r²SCAN run on KICl4 (space group I4/mcm) finished: volume = 32 Å³ per atom [measured: KICl4 (P21/c): volume = 32.35 Å³/atom (diffraction)]
HSE06 run on In2ZrBr6 (space group R-3) finished: calculated E_gap = 2.8 eV
PBEsol run on LiNiZn (space group Imm2) finished: electrical resistivity of a square nanowire 8 nm wide at 300 K = 17.5 μΩ-cm
r²SCAN+rVV10 run on TiCs2As2 (space group Ibam) finished: total (electronic + ionic) dielectric constant = 15
r²SCAN+U run on MnCoLi3O5 (space group C2/m) finished: heat of formation = -2.0 eV per atom
HSE06 run on Rb2C4O8 (space group C2/m) finished: heat of formation = -1.4 eV per atom
r²SCAN run on CuCaH2 (space group P4/mmm) finished: heat of formation = -0.3 eV per atom
r²SCAN run on La3GeN (space group Pnma) finished: max. atomic moment = 0.14 μB, μ_0M = 0.15 T, magnitude of the spin polarization at the Fermi level = 12 %
r²SCAN run on tribarium diarsenate (Ba3(AsO4)2) (space group R-3m) finished: heat of formation = -2.5 eV per atom [measured: formation enthalpy = -3421.7 kJ/mol (298.15 K)]
HSE06 run on SnTiBa2O6 (space group Fm-3m) finished: volume = 13 Å³ per atom
r²SCAN run on lutetium(III) phosphate (LuPO4) (space group Cmcm) finished: volumetric mass density = 5.79 g/cm^3, cohesive energy = 6.34 eV per atom [measured: LuPO4 (I41/amd): density = 6.53 g/cm³]
HSE06 run on indium antimonate (InSbO4) (space group P2/c) finished: total magnetic moment per atom = 0.0 Bohr magnetons per atom
PBEsol run on MoScC2 (space group P6_3/mmc) finished: volumetric mass density = 6.32 g/cm^3, N(E_F) = 0.68 per eV per atom
r²SCAN run on Heusler Pd2ZrAl (space group Fm-3m) finished: total magnetic moment per atom = 0.0 Bohr magnetons per atom
r²SCAN run on InYS2 (space group P-3m1) finished: hole effective mass in the lightest direction = 0.19 mₑ, m_h* along the heaviest direction = 0.63 mₑ, splitting between the top two valence bands at the VBM = 1.39 eV, minimum interband spacing to the next-higher band over near-edge electron states = 1.52 eV, minimum same-k energy spacing between the topmost valence band and the next near the valence band maximum in r²SCAN = 1.29 eV
r²SCAN+rVV10 run on PdTeBr (space group P4_2/mmc) finished: heat of formation = -0.4 eV per atom
HSE06 run on Ti2BiAgO6 (space group R3) finished: heat of formation = -2.2 eV per atom
r²SCAN run on Hg2CuS2I (space group Cmc2_1) finished: volumetric mass density = 6.86 g/cm^3, formation energy with respect to competing phases = 24 meV/atom, cohesive energy = 2.26 eV per atom [measured: Hg2CuS2I (orthorhombic): density = 6.89 g/cm³ (calculated from X-ray cell)]
r²SCAN run on NbZnNaO4 (space group P3) finished: heat of formation = -2.4 eV per atom
r²SCAN run on SrHBr (space group P4/nmm) finished: ε_elec from r2SCAN = 3.68
r²SCAN+rVV10 run on CeCl2F6 (space group Imm2) finished: volume = 16 Å³ per atom
r²SCAN run on K3P4F3 (space group P2/m) finished: volumetric mass density = 2.71 g/cm^3, formation energy with respect to competing phases = 80 meV/atom, cohesive energy = 3.55 eV per atom
LDA run on Th2ZnMgN4 (space group Pmc2_1) finished: total magnetic moment per atom = 0.0 Bohr magnetons per atom
r²SCAN run on CuAgTl2S2 (space group Pccm) finished: calculated E_gap = 0.6 eV